Simulation summary

RPBE predicts that Co2NiSi6 (space group Immm) (remark: doubtful: it includes the strain energy of another functional's geometry) has an energy of formation of -0.4 eV/atom. PET-OMat-S (machine-learned potential) predicts that ordered Hf0.375Ti0.625N (space group P2/m) (+2% biaxial strain in the (001) plane) has a volume of 11 Å³/atom. DFT-PBE gives ordered In0.5Ga0.5P (space group P3m1) (+1.6% biaxial strain in the (0001) plane) a lattice constant a of 4.106 Å, a lattice constant c of 6.633 Å, a density of 4.226 g/cm³, a mean distance to the nearest neighbour of 2.452 Å, a shortest distance from P to its first shell of neighbours of 2.392 Å and a longest distance from P to its first shell of neighbours of 2.585 Å. SCAN gives Sc2GaAlO6 (space group P-6m2) (-0.75% uniaxial strain along [1-100]) a calculated band gap of 3.8 eV. DFT (LDA) predicts that Al2NP (space group P3m1) (+1% biaxial strain in the (0001) plane) has a calculated band gap of 0.0 eV. DFT-PBEsol gives In6P3As2Sb (space group P-4m2) (-3.6% uniaxial strain along [110]) a volume of 27 Å³/atom. DFT (LDA) gives a nanosheet of PbGeCTe (-2% biaxial strain in its plane) an energy relative to the unstrained cell of 16.26 meV/atom and a mean in-plane stress, positive in tension of -5.930 N/m. optB88-vdW predicts that NbWS4 (space group Cm) (-1.2% biaxial strain in the (100) plane) has a calculated band gap of 0.0 eV. DFT-r2SCAN predicts that MnPtAs (space group F-43m) has a volume of 18 Å³/atom. When unstrained ZrO2 (phase not stated) is measured, the electronic permittivity is 4.8 (refractive index squared) and the refractive index is 2.19. DFT-PBE gives rutile-type ZrO2 (space group P4_2/mnm) (+2.4% biaxial strain in the (100) plane) a lowest optical phonon at the zone centre (negative if imaginary) of 104.7 cm⁻¹, a mean electronic relative permittivity of 5.161 and a long-wavelength refractive index (mean over directions) of 2.272. optB86b-vdW predicts that Ru2P (space group Fm-3m) has an energy of formation of -0.2 eV/atom. BLYP gives LaBi2FeO6 (space group R3) (at 20 GPa) a net moment of 0.5 μB/atom. MACE-MPA-0 (machine-learned potential) predicts that TaNb3C2N2 (space group R-3m) (-0.8% biaxial strain in the (0001) plane) has a volume of 11 Å³/atom. PET-OMat-S (machine-learned potential) gives HfCo6Ge6 (space group P6/mmm) (-1.2% biaxial strain in the (0001) plane) a volume of 13 Å³/atom. MACE-MPA-0 (machine-learned potential) predicts that AuCr2CoO4 (space group C2/m) (remark: without LO-TO splitting) has a top optical phonon of 603 cm-1. In experiments on HfSiO4 (I41/amd), the Young's modulus is 297 GPa (powder, nanoindentation). r²SCAN+D3(BJ)-ATM gives HfSiO4 (space group Cmmm) a shear modulus (Hill average) of 144.6 GPa and a Young's modulus (Hill average) of 367.8 GPa.